Simulation summary

| formula | space group | system | measured | method | result |
|---|---|---|---|---|---|
| trigonal Ni₂ZnSn₂ | P-3m1 | - | - | r²SCAN | shear modulus G 54 GPa; elastic modulus 140 GPa |
| monoclinic AgCuSiSe₃ | Cc | - | - | r²SCAN+rVV10 | bulk modulus B 65 GPa |
| monoclinic NbMoAs₂S₄ | P2₁/c | - | - | PBEsol | magnetization M 0.0 Bohr magnetons per atom |
| (311)-oriented cubic CoAl₂ surface | Fm-3m | spin polarisation off | - | r²SCAN | surface energy per unit area 1.6 J m-2 |
| trigonal CaMg₂B₃₀C₆N₂₄ | P-3 | - | - | r²SCAN | volume per atom 10 A^3/atom |
| cubic LiTi₄S₈ | F-43m | - | - | r²SCAN | enthalpy of formation -1.5 eV per atom |
| orthorhombic Nd₂SmPa₃O₁₂ | Imma | - | - | r²SCAN | shear modulus G 76 GPa; elastic modulus 203 GPa |
| trigonal Cu₁₈In₉Ga₈SbO₃₆ | P-3m1 | - | - | r²SCANh | calculated E_gap with SO coupling 1.69 eV; volumetric mass density 6.36 g/cm³; energy above the convex hull of competing phases 82 meV/atom |
| rhombohedral perovskite lanthanum aluminate | - | - | electronic permittivity = 4.51 (perovskite, single crystal, FTIR reflectivity with factorized TO-LO fit) | HSE06 | ion-clamped dielectric constant 4.17; frequency of the lowest Γ-point optical mode 43 cm-1; highest phonon frequency at Γ with the non-analytical term correction 771 cm-1 |
| RbLiMg2I6 | P-31m | - | - | r²SCAN+rVV10 | volumetric mass density 3.80 g/cm³; energy above the convex hull of competing phases 27 meV/atom; E_coh per atom 2.81 eV per atom |
| β-PbO | Pbcm | - | density = 9.64 g/cm³ (massicot (orthorhombic)) | vdW-DF3-opt2 | volumetric mass density 9.43 g/cm³; energy above the convex hull of competing phases -190 meV/atom |
| CuNiF6 | R-3 | (11-20) surface | - | r²SCAN+U+rVV10 | surface energy per unit area 0.9 J m-2 |